DFT results

rhombohedral Cs2SiCl3I3 (R3m, #160) by PET-OMat-S (machine-learned potential) (remark: without LO-TO splitting) => top zone-centre optical mode 363 cm^-1
hexagonal diamond Si (P63/mmc), +1.6% uniaxial strain along [0001] by PBEsol (remark: without LO-TO splitting) => top zone-centre optical mode 501 cm^-1; vs lab value: unstrained Si (4-layer polytype, P63/mmc): highest zone-centre phonon 516 cm⁻¹ (powder, Raman at room temperature)
tetragonal SnSiO4 (I-4m2, #119) by MACE-MPA-0 (machine-learned potential) (remark: without LO-TO splitting) => top zone-centre optical mode 807 cm^-1
trigonal La2O3 (P-3m1, #164), +1.2% biaxial strain in the (10-10) plane by LDA (remark: without LO-TO splitting) => top zone-centre optical mode 445 cm^-1; vs lab value: unstrained La2O3 (P-3m1): highest zone-centre phonon 408 cm⁻¹ (single crystal, Raman spectroscopy)
tetragonal CdHgTe2 (P-4m2, #115) by r2SCAN (remark: without LO-TO splitting) => top zone-centre optical mode 143 cm^-1
tetragonal HfTaC2 (P-4m2, #115) by PBEsol (remark: without LO-TO splitting) => top zone-centre optical mode 734 cm^-1
rhombohedral GaAl4PAs4 (R3m, #160), +2% biaxial strain in the (0001) plane, other dimensions held by PBE (remark: without LO-TO splitting) => top zone-centre optical mode 412 cm^-1
monoclinic SnSi2CO8 (C2, #5) by MACE-MPA-0+D3(BJ) (machine-learned potential) (remark: without LO-TO splitting) => top zone-centre optical mode 1113 cm^-1